Computed values

| crystal | symmetry | system | method | result | experimental value |
|---|---|---|---|---|---|
| CaPdAuAg(100) surface | I-4m2, No. 119 | 8.3 Å thick layer | r2SCAN | density of states within about 0.2 eV of the Fermi energy 0.413 states/eV per atom | - |
| Mn₃Ge | Pm-3m, No. 221 | - | PBEsol | volume 11.6 Å3/atom | - |
| BaIrNiCu(11-20) surface | R3m, No. 160 | 6.3 Å thick layer | rMS-RPBEl | WF 3.24 eV | - |
| B1 NdP | - | - | mTASK | maximum site-projected spin moment 2.911 Bohr magnetons | ordered moment 1.83 μB (for Nd, by neutron diffraction, on a powder) |
| CaNi2In2 | I4/mmm | - | r2SCAN | unit-cell edge length a 4.344 Å; c-axis length 10.41 Å; crystallographic density Dx 6.541 g cm⁻³; average nearest-neighbor distance ⟨dNN⟩ 2.607 Å; shortest interatomic distance d_min 2.254 Å | - |
| FeMoO4 | F-43m | S substituting for O, 1 in 16 | PBEsol | density of states within about 0.4 eV of the Fermi energy 0.394 states/eV per atom; near-EF spin polarization -100 %; total magnetization of the cell 16 Bohr magnetons; maximum site-projected spin moment 3.276 Bohr magnetons | - |
| RbKAuP | Ama2, No. 40 | - | r2SCAN | unit-cell edge length a 6.319 Å; b lattice parameter 7.501 Å; c-axis length 10.04 Å | - |
| Ta₃Nb₄Rh | - | (110) thin film, slab thickness of about 9 Å | HSE06 | computed VBM–CBM gap 0.00 eV | - |